Ca4La3YZn4 in Cm
functional: DFT (PBEsol)
remark: doubtful: it relaxed to a cell whose proportions differ from the given one's by over 8%
cell volume per atom: 28.4 Å3/atom

cubic LiTaOsSi in F-43m
functional: SCAN
cell volume per atom: 13.5 Å3/atom

CdI2-type SiS2, +3% (0001) biaxial strain
functional: rVV10
cell volume per atom: 19.5 Å3/atom
experimental value: unstrained SiS2 (I-42d): volume 21.34 Å³/atom (diffraction)

MgMnAu3Sn in R3m
functional: hybrid DFT (HSE06)
remark: not the ground state
cell volume per atom: 19.8 Å3/atom

Hf6TeSe3 in Amm2
functional: r2SCAN+rVV10
cell volume per atom: 22.2 Å3/atom

monoclinic Ca3ZnO4 in Pm
functional: r2SCAN+D3(BJ)-ATM
cell volume per atom: 15.0 Å3/atom

tetragonal LaPd4In2 in I4/mmm
functional: vdW-DF2
cell volume per atom: 21.8 Å3/atom

tetragonal Ti2WNbC4 in P4mm
functional: DFT (PBEsol)
cell volume per atom: 10.3 Å3/atom

trigonal In4Ga2P5As in P3m1
functional: PBEsol+D3
cell volume per atom: 24.0 Å3/atom

tetragonal GdAgGa2Al in I-4m2
functional: DFT (r2SCAN)
cell volume per atom: 19.1 Å3/atom

Pt3S2Se4 in P3m1
functional: optB88-vdW
cell volume per atom: 21.2 Å3/atom

tetragonal Pb2SeTe in P4/nmm, +0.8% (001) biaxial strain
functional: r2SCAN+rVV10
cell volume per atom: 32.1 Å3/atom

tetragonal CoPtNiAl3 in P4mm
functional: vdW-DF3-opt2
cell volume per atom: 12.6 Å3/atom

HfAuZn2 in F-43m
functional: SevenNet-l3i5 (machine-learned potential)
cell volume per atom: 17.0 Å3/atom

monoclinic Cu2Al2SeTe3 in C2
functional: hybrid DFT (HSE06)
cell volume per atom: 26.1 Å3/atom

tetragonal LaCo2Ag in P4/mmm
functional: DFT (LDA)
cell volume per atom: 15.6 Å3/atom

tetragonal Pd5In7 in I4mm
functional: SevenNet-l3i5 (machine-learned potential)
cell volume per atom: 21.3 Å3/atom

rhombohedral NbO2 in R3m
functional: rVV10
cell volume per atom: 12.6 Å3/atom
experimental value: NbO2 (I41/a): volume 11.71 Å³/atom (diffraction)

Nb2WAl in Fm-3m
functional: hybrid DFT (HSE06)
cell volume per atom: 16.7 Å3/atom

cubic Rb2SCl6 in Fm-3m
functional: DFT (PBEsol)
cell volume per atom: 26.5 Å3/atom

tetragonal GaAl2P3 in I-4m2, 2 GPa
functional: PET-OMat-S (machine-learned potential)
cell volume per atom: 20.4 Å3/atom

Ti6PdPt in Pm-3
functional: DFT (PBEsol)
cell volume per atom: 15.5 Å3/atom

CrB-type ZrSi
functional: HISS
cell volume per atom: 17.3 Å3/atom
experimental value: volume 17.49 Å³/atom (diffraction)

beta-MgAgSb, +1.5% (100) biaxial strain
functional: CHGNet 0.3.0 (machine-learned potential)
cell volume per atom: 23.0 Å3/atom
experimental value: unstrained MgAgSb (I-4c2): volume 22.27 Å³/atom (diffraction)